Calculated properties

Crystal & Symmetry & measured & Theory & Result \\
\hline
CoCuP & P4/nmm & - & r2SCAN & V/N 11.8 Å^3/atom \\
NbV6Sn6 & P6/mmm & - & r2SCAN & main component V$_{zz}$ of the EFG tensor at Nb -4.48 ×10²¹ V/m²; niobium electric field gradient (EFG) asymmetry parameter 0.33; magnitude of C$_Q$(Nb) 34.7 MHz; max. NQR freq. (Nb) 5.72 MHz; main component V$_{zz}$ of the EFG tensor at V -6.22 ×10²¹ V/m²; vanadium electric field gradient (EFG) asymmetry parameter 0.64 \\
NbVCAs & P-3m1, No. 164 & - & r2SCAN & As 4s orbital occupancy per atom 1.6; As 4s-band center vs. E$_F$ (occupied states) -11.93 eV; As 4p orbital occupancy per atom 3.6; As 4p-band center vs. E$_F$ (occupied states) -4.10 eV \\
LaNi2B & P6222 & - & r2SCAN & DOS at the Fermi level 0.50 per eV per atom \\
Sr2GaGeP & P21/m & - & r2SCAN+SOC & spin-splitting energy ΔE (VB) 0.00 meV; linear-in-k valence-band spin-splitting parameter 0.00 eV Å; spin splitting of the conduction band 0.00 meV; spin-splitting strength α in the conduction band 0.00 eV Å \\
NiAuBi$_3$ & P2$_1$/m, No. 11 & - & r2SCAN+rVV10 & stiffness coefficient c$_{44}$ 13.2 GPa; stiffness coefficient c$_{55}$ 17.8 GPa; stiffness coefficient c$_{66}$ 23.8 GPa; stiffness coefficient c$_{15}$ -1.0 GPa; stiffness coefficient c$_{25}$ 1.0 GPa; stiffness coefficient c$_{35}$ -0.7 GPa \\
Sr$_2$CaAg$_3$ & P-3m1, No. 164 & - & r2SCAN & partial DOS of Sr 4d states at E$_F$ per eV and Sr atom 1.13; partial DOS of Ca 3d states at E$_F$ per eV and Ca atom 0.76; partial DOS of Ag 4d states at E$_F$ per eV and Ag atom 0.034 \\
ZrCoRhSi$_2$ & I-4m2, No. 119 & - & r2SCAN & average net Bader charge per Zr atom 1.71 e; average net Bader charge per Co atom -0.38 e; average net Bader charge per Rh atom -1.49 e; average net Bader charge per Si atom 0.08 e \\
Y$_8$C$_3$Se$_4$S & R-3m, No. 166 & - & r2SCAN & nearest-neighbour bond length d(Y–C) 2.55 angstrom; nearest-neighbour bond length d(Y–S) 2.72 angstrom; nearest-neighbour bond length d(Y–Se) 2.82 angstrom \\
CrTaMoO$_6$ & C2/c, No. 15 & - & r2SCAN+U & stiffness coefficient c$_{11}$ 371 GPa; stiffness coefficient c$_{12}$ 175 GPa; stiffness coefficient c$_{13}$ 177 GPa; stiffness coefficient c$_{22}$ 393 GPa; stiffness coefficient c$_{23}$ 163 GPa; stiffness coefficient c$_{33}$ 284 GPa \\
SrNi$_2$B$_2$ & Cmcm, No. 63 & - & r2SCAN & lightness in the CIE L*a*b* color space 71; CIELAB a* -6; CIE b* 1; chroma (C*$_{ab}$) 6 \\
MnNiIr2 & P4/mmm & - & r2SCAN & average net Bader charge per Mn atom 0.95 e; average net Bader charge per Ni atom 0.18 e; average net Bader charge per Ir atom -0.56 e \\
La$_6$RuIn$_2$ & P-62m, No. 189 & - & r2SCAN & La 5d orbital occupancy per atom 2.2; La 5d-band center vs. E$_F$ (occupied states) -1.35 eV; La 4f orbital occupancy per atom 0.1; La 4f-band center vs. E$_F$ (occupied states) -1.15 eV; Ru 4d orbital occupancy per atom 7.4; Ru 4d-band center vs. E$_F$ (occupied states) -2.07 eV \\
LiGd$_4$CuO$_8$ & Cmmm, No. 65 & - & HSE06 & calculated smallest direct gap 2.33 eV \\
NaLi$_2$I$_2$Br & Cmc2$_1$, No. 36 & - & HSE06 & calculated smallest direct gap 5.16 eV; calculated band gap with SOC 4.84 eV; calculated smallest same-k valence-to-conduction gap with SOC 4.84 eV \\
Sc$_6$Zr$_2$O & C2/m, No. 12 & - & r2SCAN & magnitude of C$_Q$(O) 0.545 MHz; max. NQR freq. (O) 0.145 MHz \\
Cs$_3$AgO$_2$ & Pnnm, No. 58 & - & r2SCAN+rVV10 & B$_0$ 25 GPa \\
YCuPb & P63mc & - & r2SCAN & main component V$_{zz}$ of the EFG tensor at Y -1.37 ×10²¹ V/m²; yttrium electric field gradient (EFG) asymmetry parameter 0.00; main component V$_{zz}$ of the EFG tensor at Cu 0.01 ×10²¹ V/m²; main component V$_{zz}$ of the EFG tensor at Pb 15.7 ×10²¹ V/m²; lead electric field gradient (EFG) asymmetry parameter 0.00 \\
BaAgSb & I4$_1$md, No. 109 & - & r2SCAN+rVV10 & electron effective mass in the ab plane 0.17 mₑ; electron effective mass along the c axis 0.18 mₑ \\
CrTeI & P3m1 & - & r2SCAN+rVV10 & Cr-site μ$_{spin}$ magnitude (incl. SOC) 3.20 μ_B; Te-site μ$_{spin}$ magnitude (incl. SOC) 0.23 μ_B; net spin magnetic moment including spin–orbit interaction 3.01 μB per formula unit \\
Ac$_6$PuO$_{12}$ & R-3, No. 148 & - & HSE06 & calculated energy gap 2.68 eV \\
thallium magnesium chloride & Pnma, No. 62 & - & r2SCAN+rVV10 & main component V$_{zz}$ of the EFG tensor at Tl -5.49 ×10²¹ V/m²; thallium electric field gradient (EFG) asymmetry parameter 0.14; main component V$_{zz}$ of the EFG tensor at Mg 0.51 ×10²¹ V/m²; magnesium electric field gradient (EFG) asymmetry parameter 0.99; magnitude of C$_Q$(Mg) 2.46 MHz; max. NQR freq. (Mg) 0.653 MHz \\
PbSbO$_2$I & Cmcm, No. 63 & PbSbO2I (alloy, I4/mmm): band gap 2.48 eV (UV/Vis diffuse reflectance) & HSE06 & calculated smallest direct gap 2.77 eV; calculated band gap with SOC 2.34 eV; calculated smallest same-k valence-to-conduction gap with SOC 2.57 eV \\
nickel antimony sulfide & P2$_1$3, No. 198 & - & r2SCAN & mean Bader atomic volume of nickel 12.0 Å3; mean Bader atomic volume of antimony 20.8 Å3; mean Bader atomic volume of sulfur 19.4 Å3 \\
CaScNi$_2$Ga & Imm2, No. 44 & - & r2SCAN & Sc 3d orbital occupancy per atom 1.8; Sc 3d-band center vs. E$_F$ (occupied states) -1.81 eV; Ni 3d orbital occupancy per atom 8.9; Ni 3d-band center vs. E$_F$ (occupied states) -1.90 eV; Ga 4s orbital occupancy per atom 1.4; Ga 4s-band center vs. E$_F$ (occupied states) -6.82 eV \\
Ag$_2$SnTe$_2$S & Cmc2$_1$, No. 36 & - & r2SCAN+rVV10 shifted to the HSE06 gap & long-wavelength refractive index 3.25; high-frequency relative permittivity 10.6; n at 589 nm 3.13; birefringence Δn at long wavelengths 0.111; Δn at 589 nm 0.341; photon energy at which the direct absorption coefficient reaches 1 μm⁻¹ 0.74 eV \\
WAlSi & P3$_2$12, No. 153 & - & r2SCAN & imaginary part of the dielectric constant due to interband transitions at 3 eV 14; imaginary part of the dielectric constant due to interband transitions at 5 eV 22 \\
Ra$_2$Te$_3$ & P-1, No. 2 & - & r2SCAN+rVV10 & calculated smallest direct gap 1.28 eV; calculated band gap with SOC 1.17 eV \\
Ca3La2Au4 & P21/c & - & r2SCAN & La 5d orbital occupancy per atom 2.4; La 5d-band center vs. E$_F$ (occupied states) -1.99 eV; La 4f orbital occupancy per atom 0.1; La 4f-band center vs. E$_F$ (occupied states) -2.10 eV; Au 5d orbital occupancy per atom 9.7; Au 5d-band center vs. E$_F$ (occupied states) -4.94 eV \\
forsterite (magnesium orthosilicate) & - & - & r2SCAN & main component V$_{zz}$ of the EFG tensor at Si -1.91 ×10²¹ V/m²; silicon electric field gradient (EFG) asymmetry parameter 0.78 \\
BaPdO$_3$ & P6$_3$/mmc, No. 194 & - & HSE06 & calculated energy gap 3.15 eV \\
Sc$_3$NiPd$_2$Ga$_3$ & P-62m, No. 189 & - & r2SCAN & B$_0$ 119 GPa \\